With DFT-PBEsol, we obtain for zinc-blende InSb (space group F-43m) an E$_{f}$ of -0.08 eV atom⁻¹. Measurements on it find a formation enthalpy of -30.5 kJ/mol. Calculations on hexagonal ordered La$_{5}$Ge$_{1.5}$Si$_{1.5}$ (space group P$\bar{6}$2m, no. 189) with DFT-PBE yield a crystal density of 5.805 g/cm^3, an average nearest-neighbour interatomic distance of 3.127 Å, a lattice constant a of 8.997 Å, a c of 6.902 Å and an average La-site bond length (first coordination sphere) of 3.444 Å. With DFT-PBE, we obtain for fluorite-type ScH$_{2}$ (space group Fm$\bar{3}$m, no. 225) a mean atomic volume of 9.1 Å3/atom. In the lab, it shows a volume of 9.12 Å³/atom (diffraction). With vdW-DF-C09, we obtain for hexagonal Ti$_{3}$Nb$_{2}$Al$_{3}$ (space group P6$_{3}$/mcm, no. 193) ((10$\bar{1}$0) in-plane biaxial strain of -0.75%) a density of states within about 0.4 eV of the Fermi energy of 0.863 states/eV per atom. With DFT-PBEsol, we obtain for orthorhombic PtTiSi$_{2}$ (space group Pmn2$_{1}$, no. 31) a density of states within about 0.2 eV of the Fermi energy of 0.360 states/eV per atom. Calculations on Cd2Zn2SeSTe2 (space group P3m1) (keeping the Hg2Zn2SeSTe2 lattice) with DFT-PBEsol yield an orientationally averaged effective hole mass (harmonic average) of 0.197 m0. With DFT-PBEsol, we obtain for rhombohedral BaAl$_{2}$HfO$_{6}$ (space group R32, no. 155) a mean atomic volume of 10.8 Å3/atom. With vdW-DF2, we obtain for monoclinic In$_{2}$BAlN$_{4}$ (space group Cm, no. 8) a computed E$_{g}$ of 0.73 eV. With DFT-r2SCAN, we obtain for HfWC2 (space group R-3m) a lattice constant a of 3.165 Å, a c of 15.55 Å, a crystal density of 14.26 g/cm^3, an average nearest-neighbour interatomic distance of 2.223 Å, a distance from tungsten to the closest atom in its first coordination shell of 2.205 Å and a longest W bond length in the first coordination shell of 2.205 Å. With DFT-PBEsol, we obtain for trigonal ordered Ga$_{0.75}$Al$_{0.25}$N (space group P3m1, no. 156) a lattice constant a of 3.164 Å, a c of 10.28 Å, a crystal density of 5.445 g/cm^3, an average nearest-neighbour interatomic distance of 1.924 Å, a distance from aluminum to the closest atom in its first coordination shell of 1.896 Å and a longest Al bond length in the first coordination shell of 1.915 Å. With DFT-PBEsol, we obtain for cubic CdAg (space group Pm$\bar{3}$m, no. 221) an incompressibility of 98 GPa. With DFT-r2SCAN, we obtain for monoclinic TaVSe$_{5}$ (space group Pm, no. 6) (remark: doubtful: it includes the strain energy of another functional's geometry) an E$_{f}$ of -0.54 eV atom⁻¹. With DFT-r2SCAN, we obtain for a 2D sheet of HgI$_{2}$ a conduction band minimum below the vacuum level of 4.26 eV. With DFT-r2SCAN, we obtain for SrAl2TiO6 (space group P4/mmm) a conduction-band effective mass of 0.99 m0. Calculations on rhombohedral ordered Hf$_{0.25}$Zr$_{0.25}$Ti$_{0.5}$N (space group R3m, no. 160) with DFT-PBE yield a lattice constant a of 3.128 Å, a c of 30.54 Å, a crystal density of 8.115 g/cm^3, an average nearest-neighbour interatomic distance of 2.192 Å, a distance from zirconium to the closest atom in its first coordination shell of 2.265 Å and a longest Zr bond length in the first coordination shell of 2.293 Å. With GLLB-SC, we obtain for monoclinic Mg$_{3}$GeO$_{4}$ (space group Cm, no. 8) a conduction-band effective mass of 0.56 m0. With DFT (LDA), we obtain for tetragonal NaMnBi (space group P4/nmm, no. 129) ((110) in-plane biaxial strain of -0.75%) an orientationally averaged effective hole mass (harmonic average) of 0.287 m0 and a maximum local spin moment of 3.702 μB. Experiment gives unstrained NaMnBi (PbFCl type, P4/nmm) an ordered moment of 4.58 μB (for Mn, extrapolated to 0 K). Calculations on hexagonal WS$_{3}$ (space group P6/mmm, no. 191) with DFT-r2SCAN yield a crystal density of 4.214 g/cm^3, an average nearest-neighbour interatomic distance of 2.335 Å, a lattice constant a of 9.059 Å, a c of 4.657 Å and an average S-site bond length (2 nearest neighbors) of 2.337 Å. With optB88-vdW, we obtain for C54 TiSi$_{2}$ (space group Fddd, no. 70) (uniaxially strained by +1.5% along [100], zero transverse strain) a density of states within about 0.2 eV of the Fermi energy of 0.372 states/eV per atom, an energy difference ΔE with respect to the unstrained lattice of 2.522 meV per atom and a uniaxial stress (tension positive) of 3.796 GPa. With DFT-PBE, we obtain for monoclinic RuPdTi$_{2}$Ge$_{4}$ (space group Pm, no. 6) a density of states within about 0.2 eV of the Fermi energy of 0.636 states/eV per atom. With DFT-PBE, we obtain for K2NaInAs2 (space group Ibam) a mean atomic volume of 30.3 Å3/atom. In the lab, it shows a volume of 29.26 Å³/atom (diffraction). Calculations on Mg2ZrTiO6 (space group Fm-3m) with AM05 yield a computed smallest direct gap of 1.239 eV. With revTPSS, we obtain for Ag3Sb (space group Pm-3m) (at 5 GPa) a density of states within about 0.2 eV of the Fermi energy of 0.276 states/eV per atom. Calculations on rhombohedral Co$_{6}$Cu (space group R$\bar{3}$m, no. 166) ((0001) in-plane biaxial strain of +2%, no out-of-plane cell relaxation) with DFT-PBEsol yield a density of states within about 0.2 eV of the Fermi energy of 0.991 states/eV per atom, a spin polarization ratio near the Fermi energy of -67.95 %, a maximum local spin moment of 1.694 μB, an energy difference ΔE with respect to the unstrained lattice of 14.23 meV per atom and an average in-plane stress (σ$_{xx}$ + σ$_{yy}$)/2 (tensile > 0) of 10.01 GPa. With PBEsol+SOC, we obtain for a sheet of SnSSe (-2.4% uniaxial strain along a shortest lattice vector) (remark: doubtful) a conduction band minimum below the vacuum level of 5.46 eV. Calculations on cubic Li$_{3}$PbGaTe$_{4}$ (space group P$\bar{4}$3m, no. 215) with DFT-PBEsol (remark: doubtful) yield an orientationally averaged effective hole mass (harmonic average) of 0.476 m0. With PBE+D3(BJ), we obtain for hexagonal ordered W$_{0.25}$Mo$_{0.75}$S$_{2}$ (space group P$\bar{6}$m2, no. 187) ((0001) in-plane biaxial strain of -1%) a wavenumber of the lowest-lying optical phonon at the Brillouin zone centre (negative if imaginary) of 23.04 1/cm, an average electronic part of the relative permittivity of 12.39 and a direction-averaged n(0) of 3.519. With PET-MAD-S 1.6 (machine-learned potential), we obtain for GeSiO4 (space group P21) (-0.75% biaxial strain in the (001) plane) a mean atomic volume of 14.3 Å3/atom. With DFT-PBEsol, we obtain for alpha-CsCl ((111) in-plane biaxial strain of +0.5%) (remark: without LO-TO splitting) an ω$_{max}$(Γ) of 95 1/cm. As measured, CsCl (Pm-3m) has a highest zone-centre phonon of 101 cm⁻¹ (film, far-infrared transmission). With MACE-MPA-0+D3(BJ) (machine-learned potential), we obtain for Al4Te2SeS (space group P3m1) a mean atomic volume of 26.4 Å3/atom. Calculations on monoclinic CoNi$_{7}$Ge$_{4}$Si$_{4}$ (space group Pm, no. 6) ((010) in-plane biaxial strain of +1%) with SevenNet-0 (machine-learned potential) yield an energy difference ΔE with respect to the unstrained lattice of 0.426 meV per atom and an average in-plane stress (σ$_{xx}$ + σ$_{yy}$)/2 (tensile > 0) of 0.521 GPa. With DFT-PBEsol, we obtain for monoclinic Pb$_{3}$ZrTi$_{2}$O$_{9}$ (space group Pm, no. 6) ((010) in-plane biaxial strain of +3%) a lattice constant a of 5.961 Å, a unit-cell edge length b of 3.879 Å, a c of 9.204 Å, a crystal density of 7.710 g/cm^3, an average nearest-neighbour interatomic distance of 2.016 Å and a distance from titanium to the closest atom in its first coordination shell of 1.736 Å.